Relaxed structures from a DFT study of Ba on Al's site in MgAl2O4 (Fd-3m)

They can include metastable forms and reference structures, such as a clean host or a free molecule. Learned potentials proposed many of the starting structures, and made any amorphous part.

A periodic cell (Al23BaMg12O48, charge +3), relaxed in r2SCAN with forces of up to 0.12 eV/Å left:
84
Lattice="-8.0847 -4.0424 4.0424 -4.0424 4.0424 8.0847 -4.0424 8.0847 -4.0424" pbc="T T T"
O -5.88 6.15 -1.947
Al -3.958 6.194 -1.896
O -3.801 4.293 -1.762
O -9.923 3.985 -0.136
Al -8.016 4.035 -0.076
O -5.973 7.942 -0.124
Al -2.022 2.019 -0.006
O -7.947 5.906 0.008
Al -6.056 6.057 -0.013
O -4.163 6.204 -0.032
O -3.915 1.893 0.102
O -6.135 4.171 0.104
Mg -11.171 4.998 0.934
Mg -7.031 9.128 0.945
Mg -7.037 1.007 1.002
O -7.947 4.08 1.831
O -8.295 7.828 1.782
O -3.915 0.095 1.895
O -2.13 1.899 1.901
Al -8.161 5.915 1.854
O -6.232 5.966 1.931
Al -2.019 -0.005 2.008
O -10.129 1.973 1.976
Al -4.03 2.012 2.012
Al -6.044 4.031 2.012
O -10.058 6.104 2.045
Al -9.959 0.095 2.147
O -5.93 2.125 2.119
O -4.147 3.933 2.125
O -8.12 -0.107 2.158
O -12.241 3.984 2.181
Mg -5.045 -1.021 2.992
Mg -4.966 7.016 2.981
Mg -9.015 3.077 3.089
O -8.335 5.775 3.768
O -10.313 7.828 3.81
O -8.213 -1.921 3.892
O -4.143 2.13 3.92
O -5.938 3.908 3.923
Al -10.248 5.917 3.946
O -9.947 -0.107 3.985
Al -8.063 -0.013 4.042
Al -6.037 2.008 4.029
Al -4.024 4.031 4.027
O -6.181 0.093 4.096
Al -12.179 4.036 4.087
Ba -8.023 8.001 4.069
O -7.935 1.9 4.171
O -10.273 4.08 4.157
O -12.095 5.908 4.157
O -7.825 10.301 4.281
Mg -11.104 1.006 5.068
Mg -7.025 4.977 5.08
Mg -11.156 9.127 5.071
Al -6.157 -0.083 5.947
O -8.007 0.092 5.923
O -3.928 4.158 5.944
O -10.175 5.965 5.873
O -6.131 1.836 5.975
O -11.999 4.171 5.969
Al -12.117 6.057 6.049
Al -8.075 2.008 6.069
Al -10.093 4.029 6.061
O -5.982 6.255 6.124
O -12.226 7.943 6.13
O -9.986 2.124 6.174
O -8.182 3.908 6.167
O -14.051 6.147 6.225
Mg -5.059 3.058 7.047
Mg -9.113 -1.02 7.061
Mg -9.123 7.018 7.135
O -12.136 6.204 7.942
O -8.184 2.13 7.963
O -9.98 3.931 7.959
Al -10.092 2.012 8.075
Al -8.079 4.032 8.082
Al -13.999 6.196 8.148
O -10.21 0.094 8.191
O -12.003 1.891 8.192
O -6.163 4.158 8.175
O -13.861 4.293 8.305
O -10.204 1.898 9.975
Al -10.095 -0.005 10.087
Al -12.111 2.018 10.083

A periodic cell (Al23BaMg12O48, charge -1), relaxed in r2SCAN with forces of up to 0.30 eV/Å left:
84
Lattice="-8.0847 -4.0424 4.0424 -4.0424 4.0424 8.0847 -4.0424 8.0847 -4.0424" pbc="T T T"
Al -6.059 8.077 -1.978
O -5.885 6.137 -1.944
Al -3.927 6.188 -1.864
O -3.778 4.305 -1.75
O -9.827 4.01 -0.147
Al -7.974 4.022 -0.064
O -6.005 7.916 -0.078
Al -2.01 2.025 0.023
O -7.896 5.85 -0.002
Al -6.043 6.036 0.016
O -4.168 6.214 0.014
O -3.916 1.901 0.145
O -6.085 4.145 0.123
Mg -11.217 4.81 0.915
Mg -7.071 1.003 1.042
Mg -7.085 9.078 0.971
O -8.381 7.76 1.608
O -7.914 4.081 1.832
O -3.926 0.098 1.947
O -2.127 1.915 1.949
Al -8.167 5.939 1.908
O -10.095 2.016 2.037
Al -4.025 2.02 2.046
Al -6.036 4.041 2.032
O -10.118 6.006 2.011
O -6.198 5.957 1.951
Al -10.03 0.07 2.102
O -5.927 2.133 2.147
O -8.144 -0.123 2.19
O -4.129 3.939 2.153
O -12.277 4.004 2.303
Mg -5.029 -1.019 3.113
Mg -9.011 3.169 3.12
Mg -5.036 7.066 3.088
O -8.351 5.814 3.782
O -10.517 7.762 3.752
O -8.204 -1.97 3.927
O -4.147 2.144 3.947
Ba -8.202 8.314 3.925
O -9.943 -0.123 3.989
Al -8.104 0.012 4.028
O -5.929 3.931 3.959
Al -10.222 5.941 3.965
O -6.266 0.12 4.075
Al -6.052 2.016 4.061
Al -4.014 4.044 4.051
O -7.944 1.974 4.189
Al -12.193 4.023 4.157
O -10.299 4.081 4.216
O -12.132 5.85 4.235
O -7.769 10.633 4.36
Mg -7.095 5.053 5.036
Mg -11.156 9.078 5.047
Mg -11.09 1.004 5.062
Al -6.208 -0.174 5.924
O -8.057 0.12 5.868
O -3.899 4.164 5.949
O -10.18 5.954 5.933
O -6.126 1.854 6.007
O -12.009 4.147 6.045
Al -8.071 2.017 6.081
Al -10.099 4.04 6.095
Al -12.116 6.037 6.089
O -12.207 7.917 6.124
Al -14.108 8.076 6.073
O -9.985 2.132 6.206
O -8.172 3.932 6.203
O -14.078 6.134 6.248
O -5.963 6.188 6.167
Mg -9.02 -1.021 7.103
Mg -5.056 3.136 7.075
Mg -9.043 7.064 7.094
O -8.184 2.142 7.986
O -9.979 3.94 8.002
O -12.115 6.215 7.962
Al -10.086 2.022 8.107
Al -8.081 4.043 8.118
O -10.184 0.098 8.206
O -11.987 1.902 8.215
O -6.183 4.164 8.232
Al -13.994 6.195 8.205
O -13.877 4.309 8.355
O -10.18 1.915 10.005
Al -12.107 2.025 10.122

A periodic cell (Al23BaMg12O48, charge +3), relaxed in r2SCAN with forces of up to 0.17 eV/Å left:
84
Lattice="-8.0847 -4.0424 4.0424 -4.0424 4.0424 8.0847 -4.0424 8.0847 -4.0424" pbc="T T T"
O -5.891 6.148 -1.932
Al -3.966 6.199 -1.87
O -3.821 4.286 -1.773
O -9.935 3.99 -0.12
Al -8.028 4.036 -0.054
O -5.987 7.943 -0.107
Al -2.041 2.019 0.01
O -7.961 5.91 0.028
Al -6.068 6.057 0.007
O -4.175 6.205 -0.016
O -3.933 1.896 0.119
O -6.149 4.171 0.12
Mg -11.189 4.998 0.949
Mg -7.05 1.008 1.019
Mg -7.042 9.135 0.952
O -8.319 7.826 1.779
O -3.931 0.096 1.913
O -2.148 1.902 1.919
O -7.964 4.082 1.852
Al -8.17 5.914 1.884
O -6.245 5.966 1.944
Al -2.035 -0.002 2.026
O -10.148 1.97 1.991
Al -4.048 2.015 2.028
Al -6.06 4.032 2.03
Al -9.99 0.08 2.149
O -5.947 2.129 2.137
O -4.164 3.935 2.142
O -10.075 6.102 2.064
O -8.146 -0.106 2.163
O -12.258 3.99 2.203
Mg -5.06 -1.02 3.009
Mg -4.995 7.022 3.003
Mg -9.034 3.074 3.105
O -8.343 5.818 3.795
O -10.359 7.827 3.82
O -8.23 -1.916 3.909
O -4.162 2.134 3.937
O -5.956 3.912 3.944
O -9.975 -0.106 3.992
Al -8.091 -0.006 4.048
Al -6.054 2.011 4.045
Al -4.04 4.036 4.041
Al -10.253 5.915 3.969
Ba -8.093 8.085 4.046
O -6.206 0.094 4.102
Al -12.192 4.036 4.109
O -7.95 1.904 4.188
O -10.285 4.083 4.175
O -12.11 5.91 4.177
O -7.834 10.348 4.304
Mg -11.119 1.008 5.088
Mg -7.052 4.998 5.086
Mg -11.185 9.135 5.095
Al -6.195 -0.095 5.944
O -8.036 0.094 5.931
O -10.195 5.966 5.894
O -6.143 1.826 5.995
O -12.019 4.171 5.989
O -3.941 4.16 5.957
Al -8.093 2.011 6.084
Al -10.109 4.032 6.079
Al -12.132 6.057 6.07
O -5.992 6.244 6.146
O -10.001 2.129 6.192
O -8.195 3.912 6.182
O -14.071 6.148 6.247
O -12.245 7.943 6.15
Mg -9.129 -1.02 7.078
Mg -5.086 3.079 7.052
Mg -9.135 7.022 7.143
O -8.202 2.133 7.977
O -9.996 3.934 7.975
O -12.153 6.205 7.963
Al -10.111 2.015 8.091
Al -8.097 4.036 8.098
O -10.225 0.095 8.208
O -12.019 1.896 8.205
O -6.181 4.16 8.197
Al -14.007 6.2 8.173
O -13.909 4.287 8.318
O -10.22 1.901 9.99
Al -10.112 -0.003 10.104
Al -12.129 2.019 10.097

A periodic cell (Al51BaMg26O104, charge -1), relaxed in r2SCAN with forces of up to 0.15 eV/Å left:
182
Lattice="12.1271 4.0424 0 4.0424 0 12.1271 0 -12.1271 4.0424" pbc="T T T"
Mg 9.067 1.016 1.023
O 4.169 -0.001 1.787
O 1.915 -2.097 1.937
O 9.976 -2.125 1.912
O 12.23 0.162 1.949
Al 2.024 -4.012 2.04
Al 8.081 -2.016 2.02
Al 6.059 -0.004 2.009
O 3.939 -4.134 2.136
O 6.185 -1.915 2.132
O 7.965 -0.106 2.141
Al 12.121 2.044 2.053
O 10.185 2.125 2.138
Mg 7.086 -5.036 3.046
Mg 11.097 -0.987 3.01
Mg 3.041 -0.937 3.052
O 6.195 -8.206 3.942
O 11.981 -5.955 3.882
O 3.924 -5.933 3.93
O 2.134 -4.141 3.94
O 10.18 -4.148 3.874
O 7.973 -1.913 3.931
O 6.172 -0.121 3.926
O 4.169 -10.334 4.041
Al 8.095 -8.089 4.046
O 1.798 -7.959 4.033
Al 2.006 -6.061 4.02
Al 10.095 -6.065 4.022
Al 4.041 -4.027 4.042
Al 12.067 -4.01 3.958
Al 6.062 -2.02 4.04
Al 10.067 2 4.044
O 11.959 2.107 3.957
O 10.001 -7.98 4.146
O 8.194 -6.179 4.146
O 4.149 -2.114 4.149
O 12.223 -2.078 4.123
Al 8.07 -0.009 4.053
O 5.95 -3.926 4.151
O 1.776 0.002 4.179
O 9.974 0.099 4.154
O 8.176 1.891 4.173
Mg 0.904 -11.221 4.949
Mg 5.039 -7.085 5.01
Mg 9.126 -3.012 5.029
Mg 13.135 1.024 5.045
Mg 5.04 0.962 5.051
O 3.753 -8.375 5.705
O 12.132 -3.915 5.822
Al 3.926 -10.244 5.923
Al 1.888 -8.194 5.922
O 8.203 -7.963 5.943
O 1.923 -6.214 5.949
O 10.013 -6.169 5.934
O 4.163 -3.92 5.945
O 5.954 -2.117 5.943
O 5.91 -10.205 5.968
O 2.002 -10.124 6.044
Al 12.129 -2.016 6.034
O 8.183 0.103 5.962
O 9.989 1.892 5.961
Al 10.091 -8.085 6.069
Al 8.102 -6.045 6.058
O 7.997 -4.137 6.109
Al 6.083 -4.032 6.061
Al 4.041 -2.022 6.064
Al 10.106 0.001 6.063
Al 8.083 2.016 6.092
Al 14.125 4.033 6.067
O 11.971 -8.21 6.197
O 6.168 -5.961 6.209
O 2.128 -1.924 6.185
O 10.222 -1.891 6.165
O 3.918 -0.123 6.184
O 12.028 -0.102 6.164
Mg 7.119 -9.079 7.089
Mg 11.169 -5.052 7.065
Mg 3.047 -5.017 7.079
Mg 7.077 -1.023 7.081
O 3.744 -10.496 7.792
O 13.786 -4.334 7.788
O 8.09 -5.839 7.948
Al 1.876 -10.245 7.974
O 10.149 -8.226 7.993
O 6.299 -4.047 7.95
Al 8.169 -3.986 8.034
O 3.933 -1.926 7.978
O 12.036 -1.89 7.953
O 10.238 -0.098 7.972
Ba 4.052 -8.117 8.098
Al 12.038 -8.139 8.137
Al 10.145 -2 8.082
Al 4.042 -0.015 8.085
Al 12.143 0.009 8.072
Al 14.148 2.02 8.086
O 12.121 -6.284 8.22
Al 6.203 -5.928 8.191
O 10.061 -3.899 8.176
O 8.25 -2.106 8.171
O 5.949 0.099 8.185
O 14.042 0.119 8.2
O 12.239 1.913 8.195
O 6.439 -7.79 8.383
O 4.334 -5.711 8.371
Mg 9.038 -7.073 9.103
Mg 5.047 -3.093 9.078
Mg 13.098 -3.048 9.077
Mg 9.117 0.988 9.116
O 14.045 -6.163 9.958
O 8.24 -3.914 9.972
O 10.026 -2.123 9.987
O 4.145 0.092 9.992
O 12.248 0.107 9.985
O 14.027 1.916 9.993
O 12.211 -7.985 10.061
Al 12.108 -6.078 10.111
O 6.082 -6.044 10.124
Al 10.12 -4.04 10.099
Al 8.092 -2.041 10.074
Al 6.06 -0.028 10.087
Al 14.153 0.005 10.116
Al 12.13 2.018 10.107
O 6.158 -9.952 10.217
O 10.197 -5.956 10.234
Al 4.155 -5.927 10.242
O 12.009 -4.161 10.225
O 6.172 -1.941 10.191
O 14.301 -1.921 10.203
O 7.983 -0.158 10.177
O 10.236 2.127 10.215
Al 6.204 -7.968 10.256
O 3.918 -4.043 10.331
O 8.083 -8.211 10.351
O 4.335 -7.79 10.484
Mg 11.086 -9.114 11.141
Mg 11.146 -1.015 11.103
Mg 15.149 3.017 11.105
Mg 3.043 -9.083 11.166
Mg 7.18 -4.946 11.22
O 7.988 -10.051 12.045
O 14.259 -8.199 12.018
O 12.017 -5.945 12.023
O 10.21 -4.145 12.023
O 7.986 -1.957 11.975
O 6.177 -0.148 11.976
O 14.206 -0.092 12.028
O 12.019 2.132 12.022
Al 6.078 -10.109 12.148
O 6.291 -8.211 12.14
Al 10.116 -6.06 12.147
O 3.915 -5.83 12.129
Al 12.116 -4.035 12.123
Al 6.065 -2.019 12.129
Al 14.148 -2.003 12.131
Al 8.118 -0.068 12.059
Al 10.108 2.006 12.124
O 4.16 -10.236 12.24
Al 8.148 -8.117 12.214
Al 4.01 -3.972 12.192
O 14.016 -3.918 12.229
O 12.236 -2.13 12.232
O 10.05 0.097 12.223
O 10.032 -7.978 12.296
O 8.23 -6.171 12.288
O 5.951 -3.891 12.277
O 4.143 -2.084 12.278
Mg 5.052 -7.069 13.096
Mg 13.124 -7.088 13.124
Mg 9.104 -3.015 13.15
O 12.219 -3.927 14.026
O 5.953 -10.239 14.052
Al 4.034 -10.115 14.129
O 8.235 -7.977 14.102
O 10.016 -6.163 14.069
Al 14.121 -4.048 14.115
O 3.894 -8.192 14.195
Al 10.134 -8.077 14.183
Al 8.093 -6.054 14.168
O 14.238 -5.962 14.227
O 6.173 -5.93 14.243
O 12.034 -8.198 14.271
Mg 7.073 -9.1 15.196

A periodic cell (Al51BaMg26O104, atomic moments summing to 0.9 μB), relaxed in r2SCAN:
182
Lattice="12.1271 4.0424 0 4.0424 0 12.1271 0 -12.1271 4.0424" pbc="T T T"
Mg 9.076 1.01 1.017
O 4.157 0.009 1.81
O 1.909 -2.108 1.931
O 9.981 -2.124 1.912
O 12.229 0.15 1.945
Al 2.024 -4.018 2.039
Al 8.083 -2.015 2.019
Al 6.06 -0.008 2.013
Al 12.118 2.038 2.047
O 3.939 -4.136 2.137
O 6.183 -1.914 2.132
O 7.965 -0.103 2.139
O 10.188 2.124 2.138
Mg 7.087 -5.036 3.04
Mg 3.034 -0.978 3.044
Mg 11.099 -0.992 3.02
O 6.189 -8.209 3.942
O 11.983 -5.955 3.89
O 3.926 -5.938 3.934
O 2.135 -4.144 3.944
O 10.183 -4.149 3.886
O 7.973 -1.912 3.931
O 6.171 -0.119 3.926
Al 8.093 -8.091 4.045
O 1.818 -7.969 4.048
Al 2.011 -6.06 4.025
Al 10.091 -6.066 4.023
Al 4.043 -4.03 4.044
Al 12.069 -4.019 3.968
Al 6.065 -2.022 4.041
Al 10.073 2.001 4.044
O 11.967 2.109 3.952
O 4.158 -10.312 4.056
O 9.997 -7.98 4.147
O 8.188 -6.179 4.149
O 12.229 -2.093 4.132
Al 8.073 -0.009 4.052
O 5.953 -3.931 4.156
O 4.153 -2.12 4.152
O 1.799 0.012 4.166
O 9.976 0.1 4.156
O 8.179 1.895 4.173
Mg 0.912 -11.212 4.958
Mg 5.058 -7.07 5.005
Mg 9.116 -3.015 5.035
Mg 13.133 1.022 5.046
Mg 5.056 0.957 5.064
O 3.767 -8.36 5.755
O 12.143 -3.925 5.846
Al 3.934 -10.25 5.923
Al 1.882 -8.187 5.919
O 8.197 -7.966 5.946
O 10.003 -6.174 5.936
O 4.164 -3.922 5.95
O 5.955 -2.119 5.946
O 5.898 -10.204 5.972
O 1.926 -6.224 5.955
Al 12.124 -2.015 6.041
O 8.182 0.108 5.962
O 9.991 1.897 5.961
O 2.015 -10.108 6.059
Al 10.091 -8.089 6.065
Al 8.099 -6.051 6.058
O 7.991 -4.143 6.128
Al 6.08 -4.029 6.062
Al 4.041 -2.021 6.064
Al 10.106 0.001 6.064
Al 8.088 2.018 6.086
Al 14.129 4.03 6.066
O 11.976 -8.21 6.193
O 6.164 -5.963 6.222
O 2.128 -1.922 6.182
O 10.221 -1.895 6.166
O 3.918 -0.12 6.179
O 12.029 -0.106 6.165
Mg 7.124 -9.099 7.073
Mg 11.136 -5.057 7.061
Mg 3.031 -5.009 7.066
Mg 7.079 -1.02 7.081
O 3.759 -10.443 7.806
O 1.708 -8.36 7.805
Al 1.874 -10.25 7.98
O 10.159 -8.223 7.988
O 8.076 -5.86 7.961
O 6.279 -4.056 7.962
Al 8.162 -3.989 8.046
O 3.931 -1.92 7.976
O 12.034 -1.894 7.955
O 10.235 -0.099 7.971
Ba 4.051 -8.109 8.1
Al 12.046 -8.137 8.124
Al 10.139 -2 8.083
Al 4.04 -0.011 8.084
Al 12.139 0.01 8.074
Al 14.146 2.024 8.086
O 12.133 -6.265 8.208
Al 6.203 -5.921 8.185
O 10.051 -3.903 8.181
O 8.243 -2.108 8.175
O 5.949 0.104 8.182
O 14.042 0.119 8.201
O 12.239 1.912 8.196
O 6.385 -7.806 8.366
O 4.32 -5.753 8.357
Mg 9.074 -7.067 9.108
Mg 5.052 -3.057 9.084
Mg 13.091 -3.028 9.095
Mg 9.113 0.994 9.107
O 14.049 -6.161 9.945
O 12.218 -7.98 10.043
O 8.235 -3.914 9.976
O 10.024 -2.122 9.989
O 4.146 0.095 9.991
O 12.248 0.104 9.988
O 14.029 1.916 9.994
O 6.069 -6.057 10.111
Al 12.111 -6.073 10.111
Al 10.12 -4.036 10.104
Al 8.094 -2.035 10.079
Al 6.061 -0.022 10.088
Al 14.153 0.01 10.113
Al 12.129 2.017 10.108
O 6.156 -9.941 10.212
O 10.208 -5.951 10.234
Al 4.148 -5.919 10.242
O 12.015 -4.159 10.223
O 6.176 -1.93 10.197
O 14.312 -1.922 10.2
O 7.983 -0.147 10.182
O 10.231 2.126 10.216
O 8.071 -8.199 10.326
Al 6.208 -7.974 10.256
O 3.929 -4.052 10.312
O 4.32 -7.806 10.429
Mg 11.096 -9.11 11.135
Mg 11.136 -1.008 11.109
Mg 15.149 3.021 11.107
Mg 3.023 -9.1 11.171
Mg 7.172 -4.954 11.212
O 7.982 -10.033 12.037
O 14.257 -8.193 12.014
O 12.024 -5.945 12.021
O 10.214 -4.145 12.023
O 7.985 -1.949 11.982
O 6.178 -0.142 11.983
O 14.223 -0.099 12.022
O 12.015 2.128 12.025
Al 6.073 -10.108 12.145
O 6.27 -8.199 12.125
Al 10.12 -6.059 12.147
O 3.927 -5.853 12.113
Al 12.119 -4.033 12.125
Al 6.064 -2.019 12.128
Al 14.149 -2.005 12.133
Al 8.11 -0.062 12.065
Al 10.107 2.008 12.121
O 4.158 -10.23 12.237
Al 8.146 -8.107 12.205
Al 4.019 -3.978 12.188
O 14.022 -3.916 12.229
O 12.239 -2.126 12.23
O 10.033 0.102 12.231
O 10.031 -7.976 12.285
O 8.228 -6.171 12.281
O 5.95 -3.897 12.272
O 4.143 -2.091 12.271
Mg 5.056 -7.063 13.127
Mg 13.124 -7.088 13.131
Mg 9.105 -3.019 13.148
O 5.949 -10.236 14.045
O 12.224 -3.924 14.026
Al 4.031 -10.115 14.132
O 8.23 -7.975 14.091
O 10.016 -6.166 14.066
Al 14.123 -4.045 14.122
O 3.898 -8.192 14.207
Al 10.132 -8.079 14.177
Al 8.096 -6.053 14.166
O 14.239 -5.959 14.231
O 12.03 -8.201 14.272
O 6.178 -5.932 14.252
Mg 7.07 -9.104 15.168

A periodic cell (Al23BaMg12O48, net moment 1 μB), relaxed in HSE06:
84
Lattice="-8.0847 -4.0424 4.0424 -4.0424 4.0424 8.0847 -4.0424 8.0847 -4.0424" pbc="T T T"
O -5.903 6.157 -1.943
Al -3.949 6.205 -1.904
O -3.777 4.317 -1.741
O -9.889 4.004 -0.153
Al -8.006 4.042 -0.081
O -6.01 7.95 -0.103
Al -2.025 2.023 -0.002
O -7.94 5.899 0.017
Al -6.062 6.064 -0.002
O -4.186 6.229 -0.019
O -3.926 1.902 0.116
O -6.115 4.179 0.099
Mg -11.198 4.918 0.926
Mg -7.083 1.016 1.014
Mg -7.083 9.109 0.975
O -7.931 4.076 1.797
O -8.34 7.813 1.761
O -3.935 0.098 1.911
O -2.144 1.909 1.914
Al -8.175 5.92 1.897
O -6.222 5.969 1.941
Al -2.033 -0.001 2.027
O -10.107 2.027 2.017
Al -4.04 2.02 2.02
Al -6.049 4.041 2.01
O -10.099 6.06 2.024
Al -9.98 0.114 2.14
O -5.937 2.13 2.123
O -4.145 3.941 2.126
O -8.132 -0.112 2.189
O -12.277 4.005 2.235
Mg -5.058 -1.018 3.037
Mg -5.01 7.058 3.039
Mg -9.008 3.173 3.116
O -8.359 5.705 3.765
O -10.371 7.812 3.783
O -8.219 -1.952 3.904
O -4.154 2.136 3.923
O -5.936 3.921 3.929
Al -10.228 5.92 3.947
O -9.935 -0.112 3.989
Al -8.079 -0.003 4.044
Al -6.055 2.016 4.04
Al -4.031 4.04 4.031
O -6.223 0.109 4.098
Al -12.205 4.042 4.118
Ba -8.072 8.055 4.061
O -7.946 1.948 4.176
O -10.326 4.076 4.192
O -12.109 5.898 4.184
O -7.811 10.429 4.312
Mg -11.109 1.016 5.041
Mg -11.151 9.109 5.04
Mg -7.069 4.994 5.054
O -8.027 0.11 5.899
O -3.932 4.159 5.938
O -10.182 5.97 5.901
Al -6.173 -0.105 5.953
O -6.141 1.86 5.982
O -12.025 4.178 6.009
Al -8.083 2.016 6.068
Al -10.113 4.041 6.075
Al -12.126 6.064 6.061
O -5.984 6.228 6.139
O -12.226 7.951 6.115
O -10.001 2.131 6.187
O -8.195 3.921 6.187
O -14.066 6.158 6.22
Mg -9.086 -1.018 7.066
Mg -5.047 3.075 7.076
Mg -9.087 7.057 7.115
O -12.141 6.23 7.937
O -8.201 2.137 7.969
O -9.998 3.942 7.978
Al -10.104 2.02 8.083
Al -8.092 4.04 8.092
O -10.212 0.099 8.188
O -12.008 1.902 8.197
O -6.185 4.16 8.192
Al -14.027 6.203 8.173
O -13.866 4.317 8.346
O -10.209 1.908 9.979
Al -10.096 -0.001 10.091
Al -12.125 2.023 10.098

A periodic cell (Al23BaMg12O48, charge -1), relaxed in HSE06 with forces of up to 0.11 eV/Å left:
84
Lattice="-8.0847 -4.0424 4.0424 -4.0424 4.0424 8.0847 -4.0424 8.0847 -4.0424" pbc="T T T"
Al -6.074 8.076 -2.01
O -5.908 6.152 -1.945
Al -3.941 6.185 -1.889
O -3.753 4.336 -1.668
O -9.874 3.998 -0.161
Al -7.995 4.043 -0.093
O -6.023 7.951 -0.105
Al -2.019 2.02 -0.002
O -7.931 5.883 -0.004
Al -6.063 6.066 -0.002
O -4.199 6.25 0.005
O -3.924 1.897 0.119
O -6.103 4.182 0.1
Mg -11.203 4.871 0.92
Mg -7.113 1.011 1.01
Mg -7.107 9.091 0.982
O -8.361 7.797 1.698
O -7.923 4.082 1.779
O -3.939 0.098 1.915
O -2.141 1.907 1.918
Al -8.183 5.939 1.885
O -6.218 5.976 1.946
Al -4.041 2.019 2.019
O -10.09 2.051 2.033
Al -6.051 4.049 2.003
O -10.114 6.039 2.009
Al -9.987 0.123 2.136
O -5.94 2.131 2.117
O -4.142 3.941 2.12
O -8.123 -0.125 2.209
O -12.285 3.998 2.25
Mg -5.057 -1.013 3.062
Mg -9 3.227 3.124
Mg -5.015 7.078 3.062
O -8.373 5.661 3.751
O -10.431 7.797 3.761
O -8.214 -1.977 3.908
O -4.156 2.14 3.918
O -5.933 3.924 3.923
Al -10.24 5.938 3.94
O -9.914 -0.125 4
Al -8.078 -0.003 4.045
Al -6.062 2.018 4.038
Al -4.028 4.04 4.027
O -6.241 0.122 4.089
Al -12.217 4.043 4.129
Ba -8.068 8.041 4.064
O -7.951 1.973 4.172
O -10.345 4.082 4.201
O -12.129 5.883 4.193
O -7.798 10.456 4.326
Mg -11.113 1.011 5.009
Mg -7.078 4.994 5.045
Mg -11.143 9.092 5.017
O -8.034 0.122 5.881
O -3.928 4.154 5.934
O -10.178 5.977 5.905
Al -6.163 -0.11 5.96
O -6.145 1.876 5.979
O -12.024 4.182 6.022
Al -14.134 8.076 6.05
Al -8.085 2.018 6.061
Al -10.12 4.049 6.073
Al -12.125 6.066 6.061
O -5.982 6.212 6.141
O -12.229 7.952 6.101
O -10.007 2.131 6.183
O -8.2 3.924 6.19
O -14.068 6.152 6.216
Mg -9.06 -1.012 7.067
Mg -5.037 3.069 7.086
Mg -9.062 7.078 7.11
O -12.119 6.249 7.925
O -8.206 2.14 7.967
O -10.003 3.941 7.981
Al -10.105 2.019 8.082
Al -8.096 4.04 8.094
O -10.208 0.099 8.184
O -12.004 1.897 8.199
O -6.189 4.154 8.196
Al -14.014 6.183 8.181
O -13.797 4.335 8.37
O -10.205 1.907 9.982
Al -12.125 2.02 10.104

A periodic cell (Al23BaMg12O48, net moment 1 μB), relaxed in HSE06 with forces of up to 0.22 eV/Å left:
84
Lattice="-8.0847 -4.0424 4.0424 -4.0424 4.0424 8.0847 -4.0424 8.0847 -4.0424" pbc="T T T"
O -5.907 6.163 -1.935
Al -3.962 6.183 -1.896
O -3.783 4.324 -1.719
O -9.891 4.021 -0.158
Al -8.003 4.036 -0.083
O -6.008 7.961 -0.103
Al -2.03 2.017 0.007
O -7.934 5.878 -0.005
Al -6.066 6.065 -0.004
O -4.199 6.244 -0.001
O -3.929 1.899 0.123
O -6.119 4.168 0.099
Mg -11.21 4.917 0.928
Mg -7.08 1.018 1.021
Mg -7.104 9.102 0.965
O -8.352 7.799 1.695
O -7.939 4.077 1.788
O -3.938 0.099 1.916
O -2.147 1.906 1.918
Al -8.186 5.929 1.878
O -6.234 5.967 1.937
Al -2.033 -0.001 2.033
O -10.105 2.022 2.008
Al -4.046 2.022 2.02
Al -6.058 4.04 2.006
O -10.112 6.064 2.033
O -5.944 2.135 2.123
O -4.153 3.946 2.127
O -8.173 -0.103 2.171
Al -10.03 0.115 2.193
O -12.277 3.999 2.239
Mg -4.992 7.024 2.999
Mg -5.052 -1.015 3.055
Mg -9.008 3.183 3.117
O -8.36 5.694 3.763
O -10.291 7.832 3.804
O -8.223 -1.948 3.899
O -4.162 2.144 3.917
O -5.945 3.924 3.927
O -9.926 -0.117 4.025
Al -8.085 0 4.049
Al -6.064 2.022 4.037
Al -4.04 4.04 4.031
Al -10.206 5.903 3.955
Ba -8.024 8.044 4.021
O -6.251 0.118 4.067
Al -12.208 4.047 4.112
O -7.959 1.95 4.185
O -10.332 4.068 4.201
O -12.089 5.916 4.182
O -7.819 10.429 4.314
Mg -11.123 1.018 5.033
Mg -7.08 4.99 5.058
Mg -11.146 9.117 5.06
Al -6.14 -0.103 5.918
O -8 0.105 5.923
O -3.94 4.166 5.937
O -10.18 5.964 5.909
O -6.136 1.861 5.975
O -12.031 4.188 6.008
Al -8.081 2.012 6.075
Al -10.113 4.038 6.08
Al -12.13 6.062 6.061
O -6.001 6.233 6.147
O -12.227 7.938 6.112
O -10.005 2.125 6.194
O -8.196 3.915 6.197
O -14.083 6.157 6.223
Mg -9.095 -1.018 7.065
Mg -5.049 3.075 7.077
Mg -9.069 7.07 7.109
O -12.17 6.212 7.941
O -8.199 2.131 7.975
O -10.001 3.937 7.983
Al -10.105 2.019 8.088
Al -8.094 4.039 8.099
O -10.218 0.1 8.191
O -12.014 1.904 8.199
O -6.187 4.158 8.197
Al -14.051 6.243 8.177
O -13.886 4.3 8.332
O -10.214 1.916 9.981
Al -10.104 0.004 10.088
Al -12.136 2.028 10.097
